Calculated properties

formula  space group  system  functional  calculated Eg [eV]  measured
MgGeP₂ (magnesium germanium phosphide)  I-42d  uniaxial strain ε = +0.8% along [001]  HSE06  2.18  unstrained MgGeP2 (sphalerite, F-43m): band gap 2.0 eV
Hg1 Mg1 S4 Zn2  R3m  (0001) biaxial strain, ε = -2.4%  r2SCAN  1.30  -
F6 Ge2 Ni1  P-3  -  PBEsol+DMFT  5.38  -
B20 nickel monosilicide  -  uniaxial strain ε = -1.2% along [111]  HSEsol  0.00  unstrained NiSi (Pnma): band gap 0 eV (a metal, no gap)
Au1 Bi1 O6 Sr2  C2/m  (010) biaxial strain, ε = +1.6%  HSE06  2.89  -
Cu2O  Pn-3m  +3% uniaxial strain along [110]  HSE06  2.04  unstrained Cu2O (Pn-3m): band gap 2.2 eV (0 K)
zincblende aluminum arsenide  -  -  HSE06  2.13  band gap 2.23 eV
Ba1 F8 Pb3  Pm-3m  -  PBE0-1/3+SOC  6.85  -
Hf2 N1 Zr1  Cmmm  uniaxial strain ε = +2.4% along [010]  optB88-vdW  0.00  -
HfO2  Pca21  -3% uniaxial strain along [001]  HSE06  6.14  unstrained HfO2 (monoclinic, P21/c): band gap 5.7 eV
Cu3 In1 Mg3  R-3m  -  HISS  0.00  -
Na1 P1 Rb2  P6₃/mmc  (0001) biaxial strain, ε = -0.75%  r2SCAN  0.66  -